Calculated properties

* SnGe5N8 (space group F-43m), +0.8% uniaxial strain along [001]: HSE06@PBE calculated direct gap Eg,dir 2.520 eV
* orthorhombic InTaO4 (indium tantalate) (space group #65): GGA-PBE (remark: without LO-TO splitting) highest optical phonon frequency at Γ 771 cm-1 [lab value: InTaO4 (P2/c): highest zone-centre phonon = 829 cm⁻¹ (powder, Raman scattering)]
* orthorhombic barium aluminum arsenide (Ba3AlAs3) (space group #64): HSE06@PBE calculated energy gap 1.28 eV
* vacancy-ordered double perovskite cesium tin(IV) chloride: GGA-PBEsol calculated direct gap Eg,dir 2.582 eV [lab value: optical gap = 4.89 eV (powder, diffuse reflectance)]
* trigonal HfSi3C2Ge2 (space group #156): GGA-PBE cell volume per atom 15.0 A^3/atom
* Hf2NbTiO8 (space group P-42m), +1.5% biaxial strain in the (001) plane: GGA-PBEsol (remark: doubtful: the cells may be in different spin or electronic states, so their differences needn't come from the stated change) cell volume per atom 10.7 A^3/atom
* trigonal magnesium zinc selenide (MgZnSe2) (space group #156): r²SCAN calculated direct gap Eg,dir 2.392 eV
* monoclinic GaAl3AsSb3 (space group #8), (100) biaxial strain, ε∥ = +2%, ε⊥ = 0: GGA-PBEsol mean nearest-neighbour (NN) spacing 2.598 Å, minimum distance from Al to its nearest neighbors 2.492 Å, longest center-to-vertex distance in the Al coordination polyhedron 2.752 Å
* epsilon-indium monoselenide: r2SCAN+rVV10 lowest zone-center optical phonon frequency (negative if imaginary) 18.22 cm-1
* orthorhombic barium zirconium titanium oxide (Ba2ZrTiO6) (space group #25), +2% (001) biaxial strain: GGA-PBE cell volume per atom 14.6 A^3/atom
* trigonal Al2AsSb (space group #156): LDA harmonic mean of the directional hole effective masses 0.240 m_e, isotropic shear modulus μ (Hill approximation) 35.43 GPa, Young's modulus (Voigt–Reuss–Hill average) 89.59 GPa, elastic tensor component C11 115.1 GPa, elastic tensor component C12 41.65 GPa
* hexagonal LuSe (lutetium monoselenide) (space group #194): BLYP (remark: doubtful: it includes the strain energy of another functional's geometry) formation energy -1.44 eV per atom